We ran DFT-HSE06 on Cs4F4Hg [I4/mmm, tetragonal] and found that its calculated band gap Eg is 2.98 eV. When K4LiAl5Te10 [I-4] is calculated with HSEsol, the cell volume per atom is 34.1 Å³/atom. When RhRu2V [Cmcm, orthorhombic] (no spin) is calculated with DFT-r2SCAN, the calculated density is 10.99 g/cm³, the E_coh is 5.92 eV atom⁻¹ and the DOS at EF is 0.907 per eV per atom. We ran DFT-r2SCAN on LiLuO2 [Pca2_1, orthorhombic] and found that its calculated density is 7.95 g/cm³ and its E_coh is 5.96 eV atom⁻¹. We ran r²SCAN+rVV10 on Cr2IO7 [P1, triclinic] and found that its cell volume per atom is 14.7 Å³/atom. We ran DFT-r2SCAN on AgMnTe2 [I-42d, tetragonal] and found that its calculated density is 5.63 g/cm³, its energy relative to competing phases is 61 meV atom⁻¹, its E_coh is 2.93 eV atom⁻¹ and its DOS at EF is 0.43 per eV per atom. We ran DFT-r2SCAN on F6ScTl3 [C2/c, monoclinic] (no spin) and found that its calculated density is 6.84 g/cm³ and its E_coh is 4.43 eV atom⁻¹. We ran DFT-r2SCAN on CrLiO6Si2 pyroxene [C2/c, monoclinic] and found that its maximum local magnetic moment is 2.38 μ_B, its magnetisation μ0M is 0.00 T and its lowest energy among non-FM spin configurations, referenced to FM is -3 meV per magnetic atom. Measurements on CrLiO6Si2 (P21/c) find an ordered moment of 2.06 μB (for Cr, by neutron diffraction). We ran DFT-r2SCAN on AlC4Ti3 [Immm, orthorhombic] and found that its formation energy is -0.48 eV atom⁻¹. When CeGePt [I4_1md, tetragonal] is calculated with DFT-r2SCAN, the cell volume per atom is 22.3 Å³/atom. We ran DFT-r2SCAN on α-SeSn [Pnma, orthorhombic] and found that its formation energy is -0.43 eV atom⁻¹. When it is measured, the formation enthalpy is -88.6 kJ/mol. When AsF6Li3 [C2/m, monoclinic] is calculated with DFT-r2SCAN, the cell volume per atom is 11.7 Å³/atom. We ran DFT-r2SCAN on rhombohedral O3PbZr [R3c, rhombohedral] and found that its incompressibility is 82 GPa. Experimentally, O3PbZr (orthorhombic perovskite, Pbam) has a bulk modulus of 154 GPa. When CuK2NbS4 [Fddd, orthorhombic] is calculated with r²SCAN+rVV10, the formation energy is -1.22 eV atom⁻¹. When Br2CsISn [P4/mbm, tetragonal] is calculated with r²SCAN+rVV10, the cell volume per atom is 40.0 Å³/atom. When LiMn2AsO6 [P1] is calculated with r²SCAN+U, the calculated density is 4.77 g/cm³ and the energy relative to competing phases is 27 meV atom⁻¹. When FeMn2O6Ta [P1, triclinic] (element: Mn) is calculated with PBEsol+U+V (U and V by linear response), the highest PBEsol+U+V on-site magnetic moment is 4.12 μ_B. We ran DFT-r2SCAN on AgF5Mg [P-1, triclinic] and found that its formation energy is -2.29 eV atom⁻¹. When pyrochlore Lu2O7V2 is calculated with PBE0, the magnetization M is 0.18 μB/atom. Experimentally, it has a saturation moment per atom of 0.169 μB (pyrochlore, 4.2 K). When MgN2Zr [I4_1/amd, tetragonal] is calculated with DFT-PBEsol, the cell volume per atom is 11.3 Å³/atom. We ran r²SCAN+U+V (U and V by linear response) on Co2F3 [R-3c] (element: Co) and found that its largest atomic magnetic moment from r²SCAN+U+V is 2.31 μ_B. We ran DFT-r2SCAN on AgCo3CrSe5 [R3m, rhombohedral] and found that its formation energy is -0.39 eV atom⁻¹. We ran DFT-r2SCAN on TlGa(SO4)2 [P321] and found that its calculated smallest direct gap is 5.34 eV. We ran DFT-HSE06 on Lu17Al15O48 [R-3] and found that its formation energy is -3.42 eV atom⁻¹.